Computed values

Q: What does MACE-MPA-0 (machine-learned potential) give for Sr2AlNbO6 (space group P4/mmm) (remark: without LO-TO splitting)?
A: The maximum zone-center phonon frequency (no LO-TO splitting) is 695 cm⁻¹.

Task: estimate the DFT (PBEsol) result for ScAl2N3 (space group No. 156) (remark: without LO-TO splitting).
Answer: maximum zone-center phonon frequency (no LO-TO splitting) 765 cm⁻¹

Task: estimate the DFT (PBEsol) result for CuPt-ordered InGaSb2 (space group R3m) (+0.75% biaxial strain in the (0001) plane) (remark: without LO-TO splitting).
Answer: maximum zone-center phonon frequency (no LO-TO splitting) 203 cm⁻¹

Q: What does DFT (PBE) give for Sn3Ge3N8 (space group No. 166) (remark: without LO-TO splitting)?
A: The maximum zone-center phonon frequency (no LO-TO splitting) is 721 cm⁻¹.

Q: What does revPBE+D3(BJ) give for zinc-blende ZnTe (biaxial ε_∥ = -1.2%, (001) plane) (remark: without LO-TO splitting)?
A: The maximum zone-center phonon frequency (no LO-TO splitting) is 195 cm⁻¹.
As measured, unstrained ZnTe (zinc blende, F-43m) has a highest zone-centre phonon of 177 cm⁻¹ (single crystal, 300 K, off-resonance Raman).

Task: estimate the GFN1-xTB (tight binding) result for WS2 (space group No. 194) (+4.5% [1-100] uniaxial strain, lateral dimensions fixed) (remark: without LO-TO splitting).
Answer: maximum zone-center phonon frequency (no LO-TO splitting) 435 cm⁻¹
In the lab, unstrained WS2 (P63/mmc) shows a highest zone-centre phonon of 438.3 cm⁻¹ (powder, 300 K, infrared reflectance).

Q: What does PET-OMAD-S (machine-learned potential) give for NbN (space group P63mc) (remark: without LO-TO splitting)?
A: The maximum zone-center phonon frequency (no LO-TO splitting) is 575 cm⁻¹.

Task: estimate the DFT (r2SCAN) result for YPaO4 (space group No. 141) (remark: without LO-TO splitting).
Answer: maximum zone-center phonon frequency (no LO-TO splitting) 664 cm⁻¹

Q: What does MACE-MPA-0 (machine-learned potential) give for HfW2MoN4 (space group P-3m1) (remark: without LO-TO splitting)?
A: The maximum zone-center phonon frequency (no LO-TO splitting) is 577 cm⁻¹.

Task: estimate the DFT (PBE) result for AgInSn (space group F-43m) (remark: without LO-TO splitting).
Answer: maximum zone-center phonon frequency (no LO-TO splitting) 120 cm⁻¹

Task: estimate the DFT (PBE) result for Al3PAs2 (space group No. 119) (-2.25% [100] uniaxial strain, lateral dimensions fixed) (remark: without LO-TO splitting).
Answer: maximum zone-center phonon frequency (no LO-TO splitting) 428 cm⁻¹

Q: What does MACE-MPA-0 (machine-learned potential) give for K6TaNbSe16 (space group No. 5) (remark: without LO-TO splitting)?
A: The maximum zone-center phonon frequency (no LO-TO splitting) is 263 cm⁻¹.

Q: What does DFT (PBE) give for In2AlAs3 (space group No. 156) (remark: without LO-TO splitting)?
A: The maximum zone-center phonon frequency (no LO-TO splitting) is 346 cm⁻¹.

Q: What does MACE-MPA-0 (machine-learned potential) give for Mg4GeHfO8 (space group No. 156) (remark: without LO-TO splitting)?
A: The maximum zone-center phonon frequency (no LO-TO splitting) is 724 cm⁻¹.

Q: What does SevenNet-l3i5 (machine-learned potential) give for Pb4Sb2O (space group I4/mmm) (remark: without LO-TO splitting)?
A: The maximum zone-center phonon frequency (no LO-TO splitting) is 185 cm⁻¹.

Task: estimate the DFT (PBEsol) result for hcp Mg (space group No. 194) (biaxial ε_∥ = +2%, (0001) plane) (remark: without LO-TO splitting).
Answer: maximum zone-center phonon frequency (no LO-TO splitting) 258 cm⁻¹
Measurements on unstrained Mg (hcp, P63/mmc) find a highest zone-centre phonon of 7.23 THz (290 K, Γ3+ mode, from force-constant fit to measured phonon data).